Calculated properties

In1 Li1 Mg1 O3 (space group #44) by DFT-HSE06 → lattice constant a 3.097 Å, lattice constant b 4.252 Å, lattice constant c 9.293 Å, density 5.265 g/cm³, mean distance to the nearest neighbour 2.122 Å, mean distance from In to its 6 nearest neighbours 2.168 Å
Au1 F6 Y1 (space group #148) by DFT-PBEsol (remark: doubtful) → lattice constant a 5.872 Å, lattice constant c 14.75 Å
3R-MoSSe (space group R3m), at 4 GPa by r2SCAN+D3(BJ) → lattice constant a 3.205 Å, lattice constant c 18.07 Å, density 6.417 g/cm³, mean distance to the nearest neighbour 2.431 Å, shortest distance from Se to its first shell of neighbours 2.507 Å, longest distance from Se to its first shell of neighbours 2.507 Å
Hf3 S2 Se2 Te2 (space group #12) by r2SCAN+D3(BJ) → lattice constant a 14.96 Å, lattice constant b 3.772 Å, lattice constant c 8.967 Å, density 6.960 g/cm³, mean distance to the nearest neighbour 2.641 Å, β of the conventional cell 107.3 °
H2 Hf1 Se1 (space group #160), -1.5% (0001) biaxial strain by DFT-HSE06 → lattice constant a 3.421 Å, lattice constant c 13.76 Å, density 9.271 g/cm³, mean distance to the nearest neighbour 2.149 Å, shortest distance from Se to its first shell of neighbours 2.571 Å, longest distance from Se to its first shell of neighbours 3.172 Å
Mg2SiO4 (space group P-3m1) by DFT-r2SCAN → lattice constant a 5.925 Å, lattice constant c 4.774 Å, density 3.219 g/cm³, mean distance to the nearest neighbour 1.767 Å, mean distance from Si to its 4 nearest neighbours 1.646 Å [experiment: Mg2SiO4 (forsterite, Pnma): density = 3.2 g/cm³ (specific gravity)]
Au1 Fe4 Zr1 (space group #216) by DFT-r2SCAN → lattice constant a 6.975 Å, density 10.01 g/cm³, mean distance to the nearest neighbour 2.596 Å, shortest distance from Au to its first shell of neighbours 2.894 Å, longest distance from Au to its first shell of neighbours 3.020 Å
F2 Mn2 O1 Sr2 Te2 (space group #139), uniaxial strain ε = -1% along [110] by DFT-HSE06 → lattice constant a 4.212 Å, lattice constant c 20.65 Å, density 5.388 g/cm³, mean distance to the nearest neighbour 2.480 Å, shortest distance from O to its first shell of neighbours 2.106 Å, longest distance from O to its first shell of neighbours 2.106 Å
Ca1 I4 Tl2 (space group #12) by DFT-PBEsol → lattice constant a 14.96 Å, lattice constant b 4.585 Å, lattice constant c 9.361 Å, density 5.617 g/cm³, mean distance to the nearest neighbour 3.170 Å, β of the conventional cell 118.3 °
ordered Hg0.5Zn0.5S0.5Se0.5 (space group #8) by DFT-HSE06 → lattice constant a 15.07 Å, lattice constant b 4.092 Å, lattice constant c 7.126 Å, density 6.407 g/cm³, mean distance to the nearest neighbour 2.458 Å, β of the conventional cell 117.2 °
ordered Sn0.25Si0.25Ge0.5 (space group #115), pressurized to 1 GPa by DFT-r2SCAN → lattice constant a 4.091 Å, lattice constant c 5.829 Å, density 4.971 g/cm³, mean distance to the nearest neighbour 2.473 Å, shortest distance from Ge to its first shell of neighbours 2.432 Å, longest distance from Ge to its first shell of neighbours 2.596 Å
PbGe8Si3 (space group P3m1) by DFT-r2SCAN → lattice constant a 4.022 Å, lattice constant c 20.01 Å, density 5.168 g/cm³, mean distance to the nearest neighbour 2.445 Å, shortest distance from Ge to its first shell of neighbours 2.397 Å, longest distance from Ge to its first shell of neighbours 2.713 Å
La6As3P (space group Cm), +1% uniaxial strain along [100] by DFT-r2SCAN → lattice constant a 22.44 Å, lattice constant b 4.303 Å, lattice constant c 7.445 Å, density 5.350 g/cm³, mean distance to the nearest neighbour 2.976 Å, shortest distance from P to its first shell of neighbours 2.924 Å
Cl6 Cs1 Li2 Rh1 (space group #148), pressurized to 6 GPa by DFT-HSE06 → lattice constant a 5.906 Å, lattice constant c 22.26 Å, density 3.427 g/cm³, mean distance to the nearest neighbour 2.408 Å, mean distance from the Li site to its 6 nearest neighbours 2.435 Å
Ge1 S1 Se1 (space group #65) by r2SCAN+D3(BJ) → lattice constant a 8.309 Å, lattice constant b 10.35 Å, lattice constant c 3.616 Å, density 3.925 g/cm³, mean distance to the nearest neighbour 2.275 Å, mean distance from Ge to its 4 nearest neighbours 2.298 Å [experiment: Ge1 S1 Se1 (β): density = 3.6 g/cm³ (after shock compression)]
Bi2 Ge1 S2 Te2 (space group #160) by r2SCAN+rVV10 → lattice constant a 4.132 Å, lattice constant c 40.33 Å, density 6.766 g/cm³, mean distance to the nearest neighbour 2.864 Å
As1 I1 Ra2 (space group #166), uniaxial strain ε = -2% along [11-20] by DFT-r2SCAN → lattice constant a 4.974 Å, lattice constant c 25.98 Å, density 5.926 g/cm³, mean distance to the nearest neighbour 3.469 Å, shortest distance from As to its first shell of neighbours 3.347 Å, longest distance from As to its first shell of neighbours 3.373 Å
La2BiO2 (space group I4/mmm), -1.6% biaxial strain in the (001) plane by DFT-r2SCAN → lattice constant a 4.013 Å, lattice constant c 14.42 Å, density 7.419 g/cm³, mean distance to the nearest neighbour 2.627 Å, shortest distance from La to its first shell of neighbours 2.361 Å, longest distance from La to its first shell of neighbours 2.361 Å [experiment: unstrained La2BiO2 (I4/mmm): a = 4.084 Å (powder)]
germanium-III by DFT-HSE06 → lattice constant a 5.938 Å, lattice constant c 7.074 Å, density 5.803 g/cm³, mean distance to the nearest neighbour 2.486 Å, shortest distance from Ge to its first shell of neighbours 2.486 Å, longest distance from Ge to its first shell of neighbours 2.512 Å [experiment: a = 5.93, c = 6.98 Å (γ-Ge, tetragonal, decompressed from β-Ge), density = 5880 kg/m³ (γ, tP12, metastable, decompressed from high pressure)]
As2 Sn2 Te5 (space group #164), -1% (0001) biaxial strain by r2SCAN+rVV10 → lattice constant a 4.185 Å, lattice constant c 17.49 Å, density 6.417 g/cm³, mean distance to the nearest neighbour 2.964 Å, shortest distance from Te to its first shell of neighbours 2.832 Å, longest distance from Te to its first shell of neighbours 3.120 Å
CuAu-ordered copper aluminum selenide by HSE06+D3 → lattice constant a 3.886 Å, lattice constant c 5.712 Å, density 4.784 g/cm³, mean distance to the nearest neighbour 2.458 Å, shortest distance from Cu to its first shell of neighbours 2.458 Å, longest distance from Cu to its first shell of neighbours 2.748 Å [experiment: CuAlSe2 (chalcopyrite, I-42d): density = 4.7 g/cm³]
Bi2 Cd1 Sr2 (space group #36) by DFT-PBEsol → lattice constant a 4.856 Å, lattice constant b 18.05 Å, lattice constant c 7.790 Å, density 6.863 g/cm³, mean distance to the nearest neighbour 3.105 Å
Cd1 O5 Si1 Sn1 (space group #15), uniaxial strain ε = -1.6% along [001] by DFT-r2SCAN → lattice constant a 6.730 Å, lattice constant b 8.755 Å, lattice constant c 7.154 Å, density 5.842 g/cm³, mean distance to the nearest neighbour 1.782 Å, shortest distance from Cd to its first shell of neighbours 2.141 Å
rock-salt indium monophosphide, uniaxial strain ε = -1.5% along [111] by DFT-r2SCAN → lattice constant a 5.485 Å, density 5.870 g/cm³, mean distance to the nearest neighbour 2.743 Å, shortest distance from In to its first shell of neighbours 2.743 Å, longest distance from In to its first shell of neighbours 2.743 Å, mean transverse strain 0.458 % [experiment: unstrained InP (F-43m): density = 4.81 g/cm³]
Pt1 S1 Se1 (space group #156) by r2SCAN+D3(BJ) → lattice constant a 3.641 Å, lattice constant c 5.141 Å, density 8.614 g/cm³, mean distance to the nearest neighbour 2.441 Å, mean distance from Pt to its 6 nearest neighbours 2.452 Å
Tl2At3 (space group I41/amd) by DFT-PBEsol → lattice constant a 6.653 Å, lattice constant c 17.82 Å, density 8.750 g/cm³, mean distance to the nearest neighbour 3.408 Å
MgCuAl (space group Imma) by DFT-r2SCAN → lattice constant a 5.123 Å, lattice constant b 5.202 Å, lattice constant c 7.006 Å, density 4.085 g/cm³, mean distance to the nearest neighbour 2.647 Å, shortest distance from Al to its first shell of neighbours 2.530 Å
Ca2 N1 Sb1 Sr1 (space group #123) by DFT-HSE06 → lattice constant a 4.885 Å, lattice constant c 5.138 Å, density 4.111 g/cm³, mean distance to the nearest neighbour 2.670 Å
Hf2 In3 Mg6 Zr1 (space group #12), pressurized to 6 GPa by DFT-r2SCAN → lattice constant a 10.61 Å, lattice constant b 5.996 Å, lattice constant c 7.423 Å, density 6.602 g/cm³, mean distance to the nearest neighbour 2.996 Å, shortest distance from Hf to its first shell of neighbours 2.994 Å
magnesium telluride (space group #166), -0.5% (0001) biaxial strain by r2SCAN+D3(BJ) → lattice constant a 4.594 Å, lattice constant c 21.38 Å, density 3.873 g/cm³, mean distance to the nearest neighbour 2.771 Å, shortest distance from Mg to its first shell of neighbours 2.771 Å, longest distance from Mg to its first shell of neighbours 2.884 Å [experiment: unstrained MgTe (wurtzite, P63mc): density = 3.85 g/cm³]
B3 O6 P1 (space group #5) by DFT-r2SCAN (remark: doubtful: two programs disagree under PBEsol) → lattice constant a 7.051 Å, lattice constant b 4.865 Å
TiSnS3Se (space group Pm) by r2SCAN+D3(BJ) → lattice constant a 5.879 Å, lattice constant b 3.569 Å, lattice constant c 6.327 Å, density 4.275 g/cm³, mean distance to the nearest neighbour 2.494 Å, β of the conventional cell 91.17 °